DFT results

- rhombohedral sodium indium selenide (NaInSe2) in R-3m, Hg substituting for In (HgIn), 1 out of 7: DFT (LDA) (remark: doubtful: the moment doesn't fit the electron count, so bands are partly filled on this k-mesh) net spin moment of the cell 0.631 μB, largest spin moment on one atom 0.070 μB
- rhombohedral titanium aluminum carbide (Ti3AlC) in R-3m, Re substituting for Al (ReAl), 1 out of 7: DFT-r2SCAN density of states within about 0.4 eV of the Fermi level 0.561 states/eV per atom
- intermetallic Au2Cu, (001) slab, ~11 Å thick, outermost Au replaced by Ag: DFT-r2SCAN calculated band gap 0.00 eV
- monoclinic Mg3Sc2SiO8 in Cm: MACE-MPA-0+D3(BJ) (machine-learned potential) shear modulus (Hill average) 71.93 GPa, Young's modulus (Hill average) 187.5 GPa, Poisson's ratio (Hill average) 0.303, longitudinal speed of sound in a polycrystal 8.603 km/s, transverse speed of sound in a polycrystal 4.570 km/s, elastic Debye temperature 684.0 K
- intermetallic Ta3W, (110) slab, ~9 Å thick, outermost W replaced by Mo: DFT-PBEsol density of states within about 0.2 eV of the Fermi level 0.954 states/eV per atom
- TlCdBr3 in Pnma, (010) surface, 8.2 Å film: DFT-PBEsol mean distance to the nearest neighbour 2.690 Å, shortest distance between two atoms 2.552 Å
- calcium chromium oxide (CaCrO3), (001) slab, ~8 Å thick, outermost O replaced by S: DFT-r2SCAN work function 5.43 eV
- VFeGa, (110) film, about 10 Å thick: HSE12 work function 4.50 eV
- rhombohedral intermetallic IrPd2Sn4 in R-3m: PET-OMat-S (machine-learned potential) volume 21.5 Å³ per atom
- monoclinic titanium vanadium platinum selenide (TiVPtSe6) in Cm: rVV10 density of states within about 0.2 eV of the Fermi level 0.347 states/eV per atom, spin polarisation near the Fermi level 78.20 %, largest spin moment on one atom 1.106 μB
- cubic rubidium platinum hydride (Rb2PtH6) in Fm-3m, (110)-oriented surface, d_slab = 6.0 Å: DFT-r2SCAN ionization potential 5.61 eV
- orthorhombic ordered Mg0.5Hg0.5S (110) in Pmc2_1, d_slab = 10.6 Å: DFT-HSE06 electron affinity 4.04 eV
- monoclinic calcium bismuth oxide (Ca4Bi6O13) in Pm, Ba substituting for Ca (BaCa), 1 out of 8: DFT-PBEsol (remark: doubtful: the cell isn't fully relaxed) calculated widest gap near the Fermi level 1.919 eV, calculated gap between filled and empty levels 1.919 eV [lab value: undoped Ca4Bi6O13 (Amm2): band gap 2.82 eV (powder, diffuse reflectance)]
- hexagonal intermetallic MgRh2 in P6_3/mmc: DFT-r2SCAN volume 15.7 Å³ per atom
- monoclinic ordered ZnS0.25Se0.75 (010) in Cm, d_slab = 5.9 Å: DFT-HSE06 calculated smallest direct gap 3.063 eV
- Mg3Ir2CuIn3 in P-62m, (10-10) surface, 13.2 Å film: DFT-r2SCAN surface energy 1.33 J/m²